First-principles data

| Formula | Symmetry | Case | lab value | Functional | Result |
|---|---|---|---|---|---|
| InGa12AlN14 | Pmm2 | - | - | r2SCAN | bulk modulus B0 192 GPa |
| Ag2HgGeS4 | I-42m | - | - | HSE06 | calculated smallest direct band-gap energy Eg,dir 1.23 eV |
| AlB2-type ScB2 | - | (10-11) surface plane | ScB2 (P6/mmm): work function = 2.9 eV (Richardson constant 4.6 A/cm2K2) | r2SCAN | vacuum work function 3.7 eV |
| Y4Ni3HfO14 | R-3m | - | - | r2SCAN+U | mass per unit volume 6.26 g cm⁻³; energy relative to competing phases 65 meV per atom |
| Y2NbRu2 | C2/c | - | - | isotropic Eliashberg theory in r2SCAN | Tc (isotropic Migdal–Eliashberg) 2.5 K |
| CuBe2CoO4 | P-3m1 | temperature: 300 | - | r2SCAN+U | c-axis lattice thermal conductivity at 300 K from the Boltzmann transport equation with r2SCAN+U 63.99 W/(m K) |
| YHg2 | P-62m | - | YHg2 (P6/mmm): volume = 23.23 Å³/atom (diffraction) | PBEsol | cell volume per atom 23 A^3/atom |
| MnPd4 | I4/m | - | - | r2SCAN | Ep,mid/Ep,max of the three principal plasma energies 1; solar-weighted absorptance of a planar surface 34 %; luminous transmittance in daylight (10 nm film) 20 %; plasmonic figure of merit −ε′/ε″ at 633 nm 0.40; reflectivity R(λ = 633 nm) 65 %; reflectance contrast between polarisations at 633 nm 2 points |
| ordered In0.25Al0.75As | I-42m | - | - | HSE06 | calculated band gap 2.1 eV |
| Lu3Se4 | I4/mmm | - | - | r2SCAN+rVV10 | mass per unit volume 8.17 g cm⁻³; energy relative to competing phases 43 meV per atom; crystal binding energy relative to isolated atoms 5.52 eV/atom; total DOS at the Fermi energy 0.23 per eV per atom |
| TlCu3S2 | P21/c | - | - | strained cells' levels (r2SCAN, without spin-orbit coupling) | hole deformation potential Ξh 1.4 eV |
| WO3 | I-42d | (101) surface plane | - | r2SCAN+U | γ_surf 0.7 J m⁻² |